Simulation summary

[HSE] Ti2SrSnO6 (Amm2): calculated band gap = 2.69 eV
[GW (G0W0 from PBE)] GeSnO3 (Amm2): calculated band gap = 2.62 eV
[PBEsol+D3(BJ)] SiGeC14 (Imm2), -1.5% (001) biaxial strain: calculated band gap = 1.27 eV
[GGA-PBE] enargite Cu3AsS4, -1% (001) biaxial strain: calculated band gap = 0.00 eV; vs lab value: unstrained Cu3AsS4 (Pmn21): band gap = 1.24 eV
[PBE0@PBE] Hf2SnGeO8 (Cmmm), +0.75% biaxial strain in the (010) plane: calculated band gap = 4.42 eV
[GGA-PBEsol] NbTa2ZrN4 (P2/m): calculated band gap = 0.00 eV
[rev-vdW-DF2] orthorhombic GeSe: calculated band gap = 0.65 eV; vs lab value: band gap = 1.0 eV (single crystal, optical absorption)
[SCAN] WSSe (P-6m2): calculated band gap = 0.87 eV; vs lab value: WSSe (P3m1): optical gap = 1.89 eV (film, 1 layer, 4 K, reflectance contrast and photoluminescence)